Formula; Space group; System; Functional; Result; experiment
Nb3V2Te4; Cm; -; r²SCAN+rVV10; net magnetic moment 0.00 μB/atom; -
Ag3AsO4; I-42m; -; DFT-HSE06; computed band gap 1.30 eV; Ag3AsO4 (P-43n): optical gap 1.55 eV (from a Tauc plot for direct transitions, at an unstated temperature, by diffuse reflectance, on a powder)
Y2In12Sn10PTe23; Imm2; (010) surface; DFT-r2SCAN; adsorption energy of whole H2O in r2SCAN -0.90 eV; -
Sr3Bi2Se6; R-3m; (0001) surface; r²SCAN+rVV10; ionization energy 6.54 eV; -
SrY3Si8CN13; P3; -; r²SCAN+U ΔSCF, scaled to measurement; estimated energy of Ce³⁺'s lowest 4f-5d absorption 2.27 eV; -
VZn; P4/nmm; -; DFT-r2SCAN; "largest atomic moment 1.06 μB; magnetisation 0.00 T; size of the spin polarisation at Fermi level 0.00 %; lead of parallel spins over the best other order -27 meV per magnetic atom"; -
Nd6CuW2O13Cl5(100); P-1; -; r²SCAN+rVV10; surface energy 0.77 J/m2; -
Ni12Zn9Sn2Ge; P-3m1; -; DFT-r2SCAN; volume 12.3 Å³/atom; -
Sr3Cu2Mo4O16; P-1; -; r²SCAN+U; formation energy -2.27 eV/atom; -
Cu23O12; P222; -; DFT-r2SCAN; bulk modulus 101 GPa; -
Au3In7; Im-3m; (110) surface; DFT-r2SCAN; surface energy 0.51 J/m2; -
HfGe2N4; P4122; -; DFT-r2SCAN; net magnetic moment 0.00 μB/atom; -
Mg4Ti3O10; C2; -; HSE06, of the electrons alone, at long wavelengths; "refractive index 1.933; birefringence 0.157"; -
Mg13AlTe7Se7; R3; -; HSEsol; formation energy -1.11 eV/atom; -
Cd7Te6S; R3m; -; DFT-r2SCAN; bulk modulus 42 GPa; -
CsPt5SnTe2; Cmcm; -; DFT-r2SCAN; net magnetic moment 0.00 μB/atom; -
Heusler Co2NbGa; -; -; DFT-r2SCAN; net magnetic moment 0.50 μB/atom; saturation moment per atom 0.3475 μB
thortveitite-type Mg2As2O7; C2/m; -; r²SCAN+rVV10; volume 11.7 Å³/atom; volume 11.77 Å³/atom (diffraction)
KW6N9; P-62m; -; DFT-r2SCAN; "density 9.97 g/cm³; energy above competing phases 122 meV/atom; cohesive energy 6.18 eV/atom; states at Fermi level 0.29 per eV per atom"; -
La2WO6; Ccce; -; DFT-r2SCAN; "density 6.84 g/cm³; energy above competing phases 17 meV/atom; cohesive energy 6.91 eV/atom"; -
CsAg2PaTe2S2; C2/m; -; DFT-r2SCAN; "density 5.93 g/cm³; energy above competing phases 9 meV/atom; cohesive energy 3.96 eV/atom"; -
Sr2CdS3; P-3m1; -; DFT-r2SCAN; formation energy -1.85 eV/atom; -
huanzalaite (MgWO4); -; -; a fit to the RPA's screening (on r²SCAN's bands); inverse range of the screening 1.44 Å⁻¹; -
Li5AgMo2Te3Se4; P312; -; DFT-HSE06; computed least direct gap 1.05 eV; -
Mg8Ni12Ge4C; R3m; nonmagnetic calculation; DFT-r2SCAN; formation energy -0.25 eV/atom; -
Ni3(BO3)2; Pnnm; -; r²SCAN+U; "shear modulus 83 GPa; Young's modulus 213 GPa"; -
Hf4Cd3PbN2(0001); P-3m1; -; DFT (LDA); surface energy 0.67 J/m2; -
ZnSiN2; I-42d; -; DD-r²SCANH with spin-orbit coupling; computed band gap 5.33 eV; -
SbO(AsO4); P212121; -; r²SCAN+rVV10; formation energy -1.43 eV/atom; -
Nb2Mo3O14; Pmn21; -; DFT-r2SCAN; "density 4.31 g/cm³; energy above competing phases 17 meV/atom; cohesive energy 6.02 eV/atom"; -
Cd16Ge15As32Te; P-4; -; HSEsol; net magnetic moment 0.00 μB/atom; -
Cs2GaAlTe4; I-42m; -; G0W0 from r²SCAN; computed band gap by G0W0 2.74 eV; -